We ran hybrid DFT (HSE06) on Ta2Fe2Ir3Rh (Fmmm) (remark: without LO-TO splitting) and found that its highest Γ-point phonon frequency is 256 cm⁻¹.
When YPd (Cmcm) (-1.2% uniaxial strain along [010]) is calculated with HSE03 (remark: without LO-TO splitting), the highest Γ-point phonon frequency is 171 cm⁻¹.
When RuNb2 (No. 123) is calculated with hybrid DFT (HSE06) (remark: without LO-TO splitting), the highest Γ-point phonon frequency is 264 cm⁻¹.
We ran DFT (r2SCAN) on AuCs3Br2 (No. 139) (remark: without LO-TO splitting) and found that its highest Γ-point phonon frequency is 76 cm⁻¹.
When GaIn4P4Sb (No. 160) is calculated with SevenNet-l3i5 (machine-learned potential) (remark: without LO-TO splitting), the highest Γ-point phonon frequency is 340 cm⁻¹.
When Na3In3SeS5 (P31m) (at 1.5 GPa) is calculated with hybrid DFT (HSE06) (remark: without LO-TO splitting), the highest Γ-point phonon frequency is 291 cm⁻¹.
When Fr2CsCuF6 (Fm-3m) is calculated with hybrid DFT (HSE06) (remark: without LO-TO splitting), the highest Γ-point phonon frequency is 494 cm⁻¹.
When KLaS2 (R-3m) (+3% uniaxial strain along [1-100]) is calculated with SOGGA (remark: without LO-TO splitting), the highest Γ-point phonon frequency is 234 cm⁻¹.
We ran DFT (PBEsol) on chalcopyrite copper indium diselenide (uniaxially strained by +0.8% along [110]) (remark: without LO-TO splitting) and found that its highest Γ-point phonon frequency is 209 cm⁻¹. When unstrained CuInSe2 (I-42d) is measured, the highest zone-centre phonon is 212 cm⁻¹ (unpolarised far-infrared reflectivity).
When La2Pt2Zn (Immm) is calculated with DFT (PBEsol) (remark: without LO-TO splitting), the highest Γ-point phonon frequency is 181 cm⁻¹.
We ran DFT-LDA on CaSrNBr (No. 166) (remark: without LO-TO splitting) and found that its highest Γ-point phonon frequency is 490 cm⁻¹.
We ran SevenNet-l3i5 (machine-learned potential) on AlAgTa2 (No. 139) (remark: without LO-TO splitting) and found that its highest Γ-point phonon frequency is 252 cm⁻¹.
When GeHfO3 (No. 11) is calculated with DFT (PBEsol) (remark: without LO-TO splitting), the highest Γ-point phonon frequency is 670 cm⁻¹.
When B2S3 (Cmc21) (-0.5% uniaxial strain along [100]) is calculated with r²SCAN+D3(BJ) (remark: without LO-TO splitting), the highest Γ-point phonon frequency is 729 cm⁻¹.
We ran DFT (PBEsol) on MgZn2Nb (No. 123) (remark: without LO-TO splitting) and found that its highest Γ-point phonon frequency is 322 cm⁻¹.
We ran SG4 on PbCdSe2 (No. 26) (remark: without LO-TO splitting) and found that its highest Γ-point phonon frequency is 191 cm⁻¹.